First-principles data

cubic I$_{6}$InLuRb$_{2}$ (No. 225) / LDA (VWN) / computed bandgap 2.33 eV
orthorhombic Ru$_{2}$Si$_{2}$Y (No. 69) / HSE / computed bandgap 0.00 eV
Cs2BaCaZnSe4 (Cm) / HSE / computed bandgap 2.54 eV
rhombohedral ordered GaP$_{0.6}$Sb$_{0.4}$ (No. 160), +3% equibiaxial strain in (11$\bar{2}$0) / GGA-PBEsol / computed bandgap 0.00 eV
CrSi2-type Ge$_{2}$Ta, +0.75% [0001]/[1$\bar{1}$00] shear strain / HSE / computed bandgap 0.00 eV; vs experiment: unstrained Ge2Ta (C40, P6222): band gap 0 eV (a metal, no gap)
zinc-blende InN / r²SCANh / computed bandgap 0.48 eV; vs experiment: band gap 0.61 eV (zincblende, direct)
triclinic CaO$_{3}$SeW (No. 1) / optB88-vdW / computed bandgap 1.45 eV
Al4TeSe2S (Pm) / HSE06+D3(BJ) / computed bandgap 1.60 eV
Sn2PtS3Te3 (P3m1) / r²SCAN+rVV10 / computed bandgap 0.00 eV
CdHe2TiF6 (Fm-3m) / HLE16 / computed bandgap 4.51 eV
hexagonal AlAsHNa (No. 186) / DD-PBE0 / computed bandgap 3.03 eV
hexagonal Al$_{5}$Mn (No. 189), +1.5% biaxial strain in (0001), no Poisson relaxation / r²SCAN / computed bandgap 0.00 eV
cubic F$_{6}$Rb$_{2}$Zr (No. 225) / HSE / computed bandgap 9.19 eV
rhombohedral S$_{6}$TaV$_{2}$ (No. 148) / HSEsol / computed bandgap 0.00 eV
PdSnTe2 (R-3m) / DFT-LDA / computed bandgap 0.00 eV
tetragonal La$_{4}$Zn (No. 139) / r²SCAN / computed bandgap 0.00 eV
tetragonal In$_{2}$N$_{4}$ScY (No. 99), ε_[001] = -1%, uniaxial / HSE / computed bandgap 1.58 eV
PtRh (P-6m2) / HISS / computed bandgap 0.00 eV
CaF2-type Ga$_{2}$Pt, under uniaxial strain of +2% in the [001] direction, other dimensions fixed / HSE / computed bandgap 0.00 eV; vs experiment: unstrained Ga2Pt (CaF2 type, Fm-3m): band gap 0 eV (a metal, no gap)
TaRuNiCu (Pmmm) / mBEEF / computed bandgap 0.00 eV
tetragonal Au$_{2}$GeHgTe$_{4}$ (No. 121) / DFT-LDA / computed bandgap 0.00 eV
Ga3Al2P2N3 (R3m) / OFR2 / computed bandgap 0.00 eV
Heusler AlAu$_{2}$Sc / HSE / computed bandgap 0.00 eV; vs experiment: band gap 0 eV (a metal, no gap)
hexagonal BaH$_{6}$NiZn (No. 187) / GGA-PBEsol / computed bandgap 0.00 eV
rhombohedral Al$_{7}$N$_{3}$Sb$_{4}$ (No. 146), lattice parameters set to Ga$_{7}$N$_{3}$Sb$_{4}$ values / GGA-PBEsol / computed bandgap 0.56 eV
orthorhombic NiRuScZn (No. 47) / DFT-LDA / computed bandgap 0.00 eV
InTeS (Cmcm), at 1.5 GPa / r²SCAN / computed bandgap 0.00 eV
trigonal Al$_{3}$CuNiPt (No. 156), ε_[1$\bar{1}$00] = +2.4%, uniaxial / WC / computed bandgap 0.00 eV
NbPt2Ag (P4/mmm) / mBEEF / computed bandgap 0.00 eV
tetragonal Ba$_{2}$NSbZn (No. 123) / GGA-PBEsol / computed bandgap 0.00 eV
hexagonal NiRu$_{5}$ (No. 187), ε_[1$\bar{1}$00] = +1.2%, uniaxial / r²SCAN+rVV10 / computed bandgap 0.00 eV
trigonal Ag$_{3}$O$_{4}$P (No. 164) / HSE / computed bandgap 1.70 eV